DFT results

Pt in Fm-3m
functional: LDA
elastic constant C44: 80.54 GPa
Poisson's ratio (Hill average): 0.396
longitudinal speed of sound in a polycrystal: 4.228 km/s
transverse speed of sound in a polycrystal: 1.755 km/s
elastic Debye temperature: 241.3 K
observed: C44 = 76.5 GPa (single crystal, 300 K), Poisson's ratio = 0.39 (298 K, annealed), longitudinal speed of sound = 3.96 km/s (298 K), transverse speed of sound = 1.73 km/s (293 K), Debye temperature = 230 K (moderate-temperature value)

Ga1 In1 O6 Zn3 in R3m, #160, -3% [0001] uniaxial strain
functional: PBE
mean electron effective mass: 0.18 electron masses
observed: unstrained Ga1 In1 O6 Zn3 (R-3m): electron mass = 0.2 m_e (Seebeck coefficient against carrier density)

As2 In3 Sb1 in P3m1, #156
functional: PBEsol
formation energy: -0.13 eV per atom

YNbO4 (yttrium niobate) in P21/c, #14
functional: HSE06@PBE
computed band gap: 4.09 eV
observed: YNbO4 (C2/c): optical gap = 4.4 eV (luminescence excitation spectrum)

wurtzite HgS in P63mc
functional: PBEsol
volume: 25.5 Å³ per atom
observed: HgS (F-43m): volume = 25.05 Å³/atom (diffraction)

TiTa in P4/mmm
functional: LDA
density of states within about 0.2 eV of the Fermi level: 1.605 states/eV per atom

SiC (silicon carbide) in P-6m2, #187
functional: PBE+D3(BJ)
density of states within about 0.2 eV of the Fermi level: 0.282 states/eV per atom
mean Fermi velocity: 10.83 10⁵ m/s

Cd1 Hg1 S1 Se1 in P3m1, #156, (0001) biaxial strain, ε = +2%
functional: Stillinger-Weber (force field)
volume: 27.1 Å³ per atom